Simulation summary

compound & space group & case & functional & remark & result & experiment \\
\hline
IrSbTe & No. 31 & - & DFT-r2SCAN & - & shear modulus (Hill average) 77.23 GPa; Young's modulus (Hill average) 192.8 GPa; Poisson's ratio (Hill average) 0.248; longitudinal speed of sound in a polycrystal 4.681 km/s; transverse speed of sound in a polycrystal 2.709 km/s; elastic Debye temperature 313.8 K & - \\
SrRuTeO6 & P312 & -0.75% biaxial strain in the (0001) plane & MACE-MPA-0+D3(BJ) (machine-learned potential) & - & volume 14 Å³ per atom & - \\
Cs2PbHgCl6 & Fm-3m & -1.2% uniaxial strain along [111] & DFT-PBEsol & - & calculated band gap 1.2 eV & - \\
VAu2 & No. 63 & - & DFT-PBEsol & - & lattice constant a 8.417 Å; lattice constant b 4.779 Å; lattice constant c 4.778 Å; density 15.37 g/cm³; mean distance to the nearest neighbour 2.748 Å; shortest distance from Au to its first shell of neighbours 2.745 Å & a = 8.482, b = 4.81, c = 4.684 Å (diffraction, on the paper's own axes) \\
K2CdSnI6 & R3 & -1% biaxial strain in the (0001) plane & MGGAC & - & mean electron effective mass 0.38 electron masses & - \\
MnFe3Ge4 & No. 146 & - & DFT-PBEsol & - & formation energy -0.2 eV per atom & - \\
V4Mo3Ru2 & P-3m1 & - & SOGGA & - & volume 14 Å³ per atom & - \\
V5Si & No. 65 & -1% biaxial strain in the (001) plane & DFT-r2SCAN & - & lattice constant a 4.038 Å; lattice constant b 12.16 Å; lattice constant c 3.168 Å; density 6.036 g/cm³; mean distance to the nearest neighbour 2.534 Å; shortest distance from Si to its first shell of neighbours 2.566 Å & - \\
K2SnCl4I2 & No. 139 & - & DFT-PBEsol & without LO-TO splitting & highest zone-center phonon frequency 286 cm⁻¹ & - \\
PdSe & No. 194 & - & rVV10 & - & volume 19 Å³ per atom & PdSe (P42/mbc): volume = 19.50 Å³/atom (153 K, diffraction) \\
Lu2SeO5 & No. 39 & on the lattice of Bi2SeO5 & DD-RSH-CAM & - & calculated smallest direct gap 7.226 eV & - \\
CaAl2ZrO6 & No. 123 & - & HSEsol & - & calculated band gap 3.1 eV & - \\
C6H18B3Cl6N3Pb3 & R3c & - & DFT (LDA) & - & volume 13 Å³ per atom & - \\
V5Se2 & No. 139 & +4.5% shear strain between [100] and [001] & HSE12 & - & calculated band gap 0.0 eV & - \\
Mn3Cu3Se8 & No. 166 & spins 120° order & DFT-HSE06 & doubtful: the result may owe much to the strain of another method's geometry & energy relative to the parallel start 104.9 meV per Mn atom & - \\
Pt8Cu & I4/mmm & - & MACE-MPA-0 (machine-learned potential) & - & shear modulus (Hill average) 62.99 GPa; Young's modulus (Hill average) 173.9 GPa; elastic constant C11 339.9 GPa; elastic constant C12 175.6 GPa; elastic constant C13 213.4 GPa; elastic constant C33 290.8 GPa & - \\